DFT results

* L12 Ni3Pt in #221: DFT-PBEsol volume 11.7 Å³ per atom
* K2WCl6 (potassium hexachlorotungstate(IV)) in #225: DFT (r2SCAN) (remark: doubtful) density of states within about 0.4 eV of the Fermi level 0.785 states/eV per atom
* Sn3GeS6Se2 in #1: DFT-PBEsol (remark: doubtful) hole mass (harmonic mean over directions) 0.618 m_e
* NaMgBO3 in #15: DFT-PBE lattice constant a 5.057 Å, lattice constant b 8.878 Å, lattice constant c 5.580 Å; vs measured: a = 5.013, b = 8.801, c = 5.528 Å (295 K, powder X-ray diffraction, on the paper's own axes)
* Ga3AlAs2P2 in #8: HSE06@PBE computed band gap 2.02 eV
* Ga2Al3Sb4As in #160, (11-20) facet, 8.7 Å thick: PBEsol+D3(BJ) electron affinity 3.94 eV
* AlB3N2P2 in Cm, (010) surface, 7.6 Å film: HSE06@PBE computed band gap 1.65 eV
* cubic silver(I) oxide: MACE-MPA-0 (machine-learned potential) bulk modulus 61 GPa
* WMo in #65, (100) facet, 6.3 Å thick: PET-MAD-S 1.6 (machine-learned potential) surface energy 3.80 J/m²
* KLaTi2O6 in #123, strontium-for-potassium substitution (Sr_K), 1 out of 4: DFT (LDA) lattice constant a 3.860 Å, lattice constant c 7.733 Å, mean distance from the doped site to its 12 nearest neighbours 2.756 Å, change in volume per atom 0.277 %
* tetragonal SiS2 in I-42d, (110) surface, 9.5 Å film: hybrid DFT (HSE06) computed band gap 3.50 eV
* L10 PdPt in P4/mmm: DFT-PBEsol (remark: doubtful) density of states within about 0.4 eV of the Fermi level 1.526 states/eV per atom